Simulation summary

crystal, space group, experimental value, theory, remark, calculated band gap [eV]
BiSbSe2Te, #160, "BiSbSe2Te (tetradymite solid solution, R-3m): band gap 0.3 eV (77 K, scanning tunneling spectroscopy)", GW (G0W0 from PBE), doubtful: the gap is so narrow that the bands may be crossed or inverted, 0.11